DFT results

compound & symmetry & system & theory & remark & result & experiment \\
\hline
WS2, doped with 10^20.7 cm⁻³ Nb, grown at 1100 °C with anion share 0.35 and 10^0 bar of hydrogen & - & - & VASP (PBEsol) & hydrogen from H2 or its compound with the anion, whichever gives it the lower chemical potential & log10 of the holes per cm³ 20.70; supersaturation 0.0172 eV & - \\
BaCu2Te2 & I4/mmm & - & DFT-HSE06 & - & theoretical least direct gap 0.77 eV & - \\
Sc₂Mo₃O₁₂ & No. 60 & - & NEVPT2 & - & energy of Cr³⁺'s ⁴T2 band 1.91 eV; energy of Cr³⁺'s ⁴T1(F) band 2.90 eV & - \\
OsSi₄P₄ & No. 1 & - & r2SCAN+rVV10 & - & net magnetic moment 0.0 μB/atom & - \\
Y₃PdAg₂In₃ & No. 187 & - & DFT-r2SCAN & - & density 7.47 g/cm³; energy above competing phases 57 meV/atom; cohesive energy 3.87 eV/atom; states at Fermi level 0.59 per eV per atom & - \\
Y₂ScO₃Br₃ & No. 12 & - & DFT-r2SCAN & - & density 4.59 g/cm³; cohesive energy 5.90 eV/atom & - \\
MoS2, doped with 10^20.67 cm⁻³ Nb, grown at 1100 °C with anion share 0.85 & - & - & VASP (PBEsol with hybrid band edges) & - & log10 of the holes per cm³ 20.67; supersaturation 0.103 eV & - \\
hexagonal InGaO₃ & No. 194 & - & DFT-r2SCAN & - & theoretical least direct gap 2.46 eV & InGaO3 (β-Ga2O3 type, C2/m): band gap 3.3 eV (approximate) \\
Ir(111) surface under −1% strain at 400 °C & - & - & our DFT code (PBE) & - & d-band centre -2.43 eV; lowest exchange energy with the second layer 0.00 eV; C-O stretch of atop CO 2051 cm⁻¹; CO coverage 0.25 ML & - \\
ScPd & No. 221 & (211) surface & DFT-PBE & - & surface energy 1.3 J/m2 & - \\
DyRh₄B₄ & No. 137 & (001) surface & RPBE & - & adsorption energy of H by RPBE -0.29 eV; adsorption energy of CH3 by RPBE 0.69 eV; adsorption energy of H less that of CH3 by RPBE -0.98 eV & - \\
Rh₃In₅Sn₂ & No. 69 & (010) surface, different surface termination & DFT-r2SCAN & - & surface energy 1.0 J/m2 & - \\
Zn2InNbO6 & R3 & - & r2SCAN+rVV10 & - & density 6.39 g/cm³; energy above competing phases 45 meV/atom; cohesive energy 5.15 eV/atom & - \\
PbSbO3Cl & R-3 & - & HSE06+D3 & - & theoretical band gap 4.0 eV & - \\
W5B2 & Cmmm & (010) surface & DFT-r2SCAN & - & work function 4.8 eV & - \\
H|Ge1Si1|H at −2.5% strain with 6×10¹² holes per cm² & - & - & our DFT code (LDA, rigid bands) & - & Stark shift of the gap 53 meV & - \\
DyScS₃ & No. 62 & - & DFT-r2SCAN & - & shear modulus 39 GPa; Young's modulus 101 GPa & - \\
BaCaSi & P4/nmm & - & DFT-PBE & - & density 3.37 g/cm³; energy above competing phases -33 meV/atom; cohesive energy 3.22 eV/atom; states at Fermi level 0.02 per eV per atom & - \\
HgZn₃S₄ & No. 121 & - & LAK & - & theoretical band gap in LAK 2.14 eV & - \\
Sr2NI & R-3m & - & r2SCAN+rVV10 & - & volume 27 Å³/atom & volume 26.83 Å³/atom (diffraction) \\
Pd₂Pt₅Rh₂Te₈ & No. 8 & - & r2SCAN+rVV10 & - & formation energy -0.3 eV/atom & - \\
Ag₃Sb & No. 59 & - & DFT-r2SCAN & - & net magnetic moment 0.0 μB/atom & - \\
KTeF₅ & No. 129 & - & DFT-r2SCAN & - & net magnetic moment 0.0 μB/atom & - \\
Sb₃O₄Cl & No. 123 & - & DFT-r2SCAN & - & formation energy -1.2 eV/atom & - \\